## VPtSe3Te (space group Cm)
r2SCAN+D3(BJ) results
N(E) within ~0.2 eV of EF: 0.182 states/eV per atom
spin polarisation of the electronic states near the Fermi level: 15.07 %
maximum site-projected spin moment: 1.361 Bohr magnetons

## MnTl12 (space group Im-3)
PBEsol+DMFT results
maximum dynamically screened moment of a d shell in the paramagnetic state: 3.997 Bohr magnetons
largest instantaneous d-shell magnetic moment: 4.058 Bohr magnetons

## FeRhNi2 (space group P4/mmm)
PET-OMat-S (machine-learned potential) results
atomic volume: 12.1 Å3/atom

## IrRh4 (space group I4/m)
r2SCAN meta-GGA results
incompressibility: 302 GPa

## half-Heusler TiPtSn (space group F-43m)
DFT (PBEsol) results
formation energy from the elements: -0.86 eV per atom

## Li2MoSe4 (space group Fd-3m)
PBEsol+U results
hole effective mass (harmonic mean over directions): 0.399 m0
Hill-averaged shear modulus GH: 13.58 GPa
Hill-averaged Young's modulus: 35.64 GPa
elastic stiffness c11: 54.94 GPa
elastic stiffness c12: 19.89 GPa

## NbNi7 (space group Fm-3m)
SevenNet-0 (machine-learned potential) results
remark: without LO-TO splitting
highest phonon wavenumber at q = 0 (without LO–TO splitting): 279 1/cm

## Sc4NiPt2Au (space group R-3m)
MVS results
theoretical VBM–CBM gap: 0.00 eV

## Ti2MnIr2PdMg2 (space group P-4m2)
DFT (PBEsol) results
formation energy from the elements: -0.51 eV per atom

## In6GaP6Sb (space group R3m)
PET-OMAD-S (machine-learned potential) results
Hill-averaged shear modulus GH: 28.26 GPa
Hill-averaged Young's modulus: 73.22 GPa
elastic stiffness c11: 99.53 GPa
elastic stiffness c12: 40.94 GPa
elastic stiffness c13: 34.72 GPa
elastic stiffness c33: 118.3 GPa

## In4Al2N3Sb3 (space group P3m1), at 0.5 GPa
rev-vdW-DF2 results
N(E) within ~0.4 eV of EF: 0.364 states/eV per atom

## AuSn4 (space group I41/a)
LAK results
remark: doubtful: it includes the strain energy of another functional's geometry
formation energy from the elements: 0.25 eV per atom
lab value: AuSn4 (η, PtSn4 type, Aea2): formation enthalpy -39.5 kJ/mol

## Ni2In3 (space group P-3m1), -0.75% uniaxial strain along [11-20]
WC results
N(E) within ~0.2 eV of EF: 0.338 states/eV per atom

## LiYRhSb (space group F-43m)
r2SCAN+SOC results
hole effective mass (harmonic mean over directions): 0.263 m0

## MoCo5PtAl (space group Amm2)
SOGGA results
remark: doubtful: it includes the strain energy of another functional's geometry
formation energy from the elements: -0.16 eV per atom

## YTaN2O (space group Pmc21), at 5 GPa
HSE06 hybrid DFT results
lattice parameter a: 3.660 angstrom
unit-cell parameter b: 6.048 angstrom
unit cell dimension c: 5.691 angstrom
mass per unit volume: 8.274 g/cm^3
average nearest-neighbor distance: 2.015 angstrom
smallest first-neighbour distance of nitrogen: 1.889 angstrom

## Xe (space group P63/mmc)
r2SCAN+D3(BJ) results
median photon energy hν for optical transitions: 10.81 eV
energy relative to bcc: -7.92 meV per atom

## cubic CsMnCl3, +3% biaxial strain in the (001) plane
HSE06 hybrid DFT results
theoretical VBM–CBM gap: 5.34 eV

## Be2PN3 (space group Cmc21)
GLLB-SC results
theoretical VBM–CBM gap: 7.85 eV

## Pd3Se2 (space group Cmcm)
PET-OMat-S (machine-learned potential) results
softest optical mode frequency at q = 0 (negative if unstable): 27.02 1/cm

## LaCuAl (space group P-6m2)
optB88-vdW results
formation energy from the elements: -0.32 eV per atom

## TiSiC2 (space group P63mc), +1.5% uniaxial strain along [11-20]
MACE-MPA-0 (machine-learned potential) results
strain energy per atom: 1.314 meV per atom
σ_uniaxial (tensile > 0): 2.365 GPa

## Pb2MgSn2S5 (space group R-3m)
DFT-LDA results
N(E) within ~0.2 eV of EF: 0.025 states/eV per atom

## In3Ga4P4As3 (space group R3m), -1.5% biaxial strain in the (0001) plane
DFT (PBEsol) results
strain energy per atom: 5.189 meV per atom
mean in-plane stress σ∥ (positive = tensile): -2.326 GPa

## InB3NP3 (space group Pm)
LAK results
theoretical VBM–CBM gap: 0.00 eV

## Co3PdPt2 (space group Amm2), no spin
vdW-DF2 results
N(E) within ~0.4 eV of EF: 2.360 states/eV per atom

## HfNbZn6 (space group P4/mmm)
r2SCAN+rVV10 results
formation energy from the elements: -0.21 eV per atom

## V2CrMn3 (space group R-3m)
r2SCAN meta-GGA results
elastic stiffness c33: 402.9 GPa
elastic stiffness c44: 64.21 GPa
isotropic Poisson ratio (VRH): 0.373
longitudinal sound speed in the polycrystalline material: 6.909 km s⁻¹
isotropic aggregate VS: 3.113 km s⁻¹
θD from elastic constants: 460.0 K

## TiMnS8 (space group P422)
r2SCAN+rVV10 results
remark: doubtful: it includes the strain energy of another functional's geometry
formation energy from the elements: -0.47 eV per atom

## Ge (space group P43212), +1.5% biaxial strain in the (100) plane
r2SCAN meta-GGA results
atomic volume: 21.4 Å3/atom
lab value: unstrained Ge (P43212): volume 20.45 Å³/atom (diffraction)

## Zn3InBiSe6 (space group R3)
vdW-DF2 results
electron band mass: 0.22 m0

## rock-salt ZnS (space group Fm-3m)
DFT (PBEsol) results
atomic volume: 15.8 Å3/atom
lab value: ZnS (10-layer polytype, P63mc): volume 19.76 Å³/atom (diffraction)